Simulation summary

Task: estimate the rev-vdW-DF2 result for monoclinic SnCdO2 (tin cadmium oxide) in No. 8.
Answer: shortest center-to-vertex distance in the Sn coordination polyhedron 2.172 Å and longest Sn bond length in the first coordination shell 2.697 Å

Task: estimate the r²SCAN+D3(BJ) result for trigonal Mo2Se3Te in No. 156 (P3m1 site ordering, fraction of unlike pairs = 6%).
Answer: atomic volume 21.6 Å^3/atom

Q: What does PBE+U give for monoclinic Mn2GeMoO7 in No. 8 (ε_biax = -1% in the (001) plane)?
A: The largest atomic spin magnetic moment is 4.576 Bohr magnetons.

Q: What does WC give for tetragonal SrFeO2 (strontium iron oxide) in No. 123 (ε_biax = +0.8% in the (001) plane)?
A: The average DOS within approximately ±0.2 eV of the Fermi level is 0.487 states/eV per atom, the Fermi velocity averaged over the Fermi surface is 3.458 10⁵ m/s, the spin polarization P close to the Fermi level is -62.94 %, the largest atomic spin magnetic moment is 2.682 Bohr magnetons, the energy difference ΔE with respect to the unstrained lattice is 1.730 meV atom⁻¹ and the mean in-plane stress σ_∥ (positive = tensile) is 2.385 GPa.
When unstrained SrFeO2 (P4/mmm) is measured, the ordered moment is 3.6 μB (for Fe, 10 K, neutron powder diffraction).

Q: What does LDA give for 2H-WS2 in P63/mmc (remark: without LO-TO splitting)?
A: The top zone-centre optical mode is 441 cm-1.
Experiment gives WS2 (P63/mmc) a highest zone-centre phonon of 438.3 cm⁻¹ (powder, 300 K, infrared reflectance).

Q: What does r²SCAN give for Mg4PbP2As2 in P4/mmm?
A: The ΔH_f is -0.34 eV atom⁻¹.

Task: estimate the PET-MAD-S 1.6 (machine-learned potential) result for hexagonal NaAuAs (sodium gold arsenide) in No. 194.
Answer: incompressibility 43 GPa

Q: What does PBEsol+D3(BJ) give for a two-dimensional (2D) nanosheet of InGaTe2 (indium gallium telluride) (remark: doubtful)?
A: The conduction band minimum below the vacuum level is 3.70 eV.